First-principles data

r2SCAN gives NbVRu3Ge2 [R3m] (1 + 1 superlattice) (remark: doubtful: the gap is so narrow that the bands may be crossed or inverted) a theoretical band gap of 0.05 eV.
HSE06 gives NY3Zn [P4/mmm, No. 123] a theoretical band gap of 0.00 eV.
HSE06 predicts that SnBiSe3 [P21/m] has a theoretical band gap of 0.00 eV.
In experiments on CV (Fm-3m), the band gap is 0 eV (NaCl type, a metal, no gap). r2SCAN gives cubic CV a theoretical band gap of 0.00 eV.
LDA gives CaH6MgSr [P-3m1, No. 164] (2 + 2 superlattice) a theoretical band gap of 2.05 eV.
PBEsol0 predicts that CuMnNaSeTe [P3m1, No. 156] (1 + 1 superlattice) has a theoretical band gap of 1.42 eV.
SCAN gives GeS4Si [P-3m1, No. 164] (1 + 1 superlattice) a theoretical band gap of 0.96 eV.
HSE06 predicts that wurtzite MgS [P63mc, No. 186] has a theoretical band gap of 4.53 eV.
HSE06 predicts that Ni3Pt [I4/mmm, No. 139] has a theoretical band gap of 0.00 eV.
HISS predicts that Ag4FeHf [F-43m, No. 216] has a theoretical band gap of 0.00 eV.
N12-SX predicts that Pd2B [Pnnm] has a theoretical band gap of 0.00 eV.
HSEsol gives BaSrSe4Te2 [P21] (2 + 2 superlattice) a theoretical band gap of 1.76 eV.
DD-RSH-CAM predicts that Br2Cl4CsRb [R-3m, No. 166] (2 + 2 superlattice) has a theoretical band gap of 5.45 eV.
r2SCAN predicts that CaP2Pb [I-42d, No. 122] has a theoretical band gap of 1.03 eV.
r²SCAN+rVV10 gives a 2D sheet of Bi2Pb2S5 (two layers, parallel, S over Bi) a theoretical band gap of 1.10 eV.
PBEsol gives BaBr2Pb2Sr [R3m, No. 160] (1 + 1 superlattice) a theoretical band gap of 0.00 eV.
r2SCAN gives TaTi [Pmmm] (1 + 1 superlattice) a theoretical band gap of 0.00 eV.
HSE06 predicts that AuIn4Sb [R-3m, No. 166] has a theoretical band gap of 0.00 eV.
HSE06 gives a 2D sheet of At2Pb (two layers, parallel, At over Pb) a theoretical band gap of 2.49 eV.
GW (G₀W₀@r²SCAN) predicts that La4Se3S3 [P-1] (2 + 2 superlattice) has a theoretical band gap of 1.61 eV.
HSE06+D3 predicts that At2Ba [P-3m1, No. 164] has a theoretical band gap of 3.91 eV.
HSEsol predicts that Mo3Sn2V3 [R-3, No. 148] (2 + 2 superlattice) has a theoretical band gap of 0.00 eV.
When GaP (P63mc) is measured, the band gap is 2.19 eV (nanostructure, film, 10 K, photoluminescence excitation). HSE03 gives wurtzite GaP a theoretical band gap of 1.97 eV.
PBEsol gives Al2AsGaInPSb2 [P1, No. 1] (2 + 2 superlattice) a theoretical band gap of 0.85 eV.
HSEsol+SOC predicts that Au2Ba2CdMg4Zn [P4mm, No. 99] (2 + 2 superlattice) has a theoretical band gap of 0.00 eV.
HSE06 gives CsCl-type GaNi a theoretical band gap of 0.00 eV.
HSE06 gives KNb2O6Rb [Amm2, No. 38] (1 + 1 superlattice) a theoretical band gap of 3.77 eV.
r2SCAN gives GaNb [I41/amd, No. 141] a theoretical band gap of 0.00 eV.
HSE06 predicts that Ba3SSeTe [P2/m, No. 10] (1 + 1 superlattice) has a theoretical band gap of 2.52 eV.
HSE06@PBE predicts that HfO6Pb2Zr [Amm2, No. 38] (2 + 2 superlattice) (remark: doubtful: differences from other cells or methods may come from unequal k-meshes, smearings or other settings) has a theoretical band gap of 3.67 eV.
GFN1-xTB (tight binding) gives STi [P-6m2, No. 187] a theoretical band gap of 0.00 eV.
GW (G₀W₀@HSE06) gives MgZnC [R-3m] (2 + 2 superlattice) a theoretical band gap of 1.09 eV.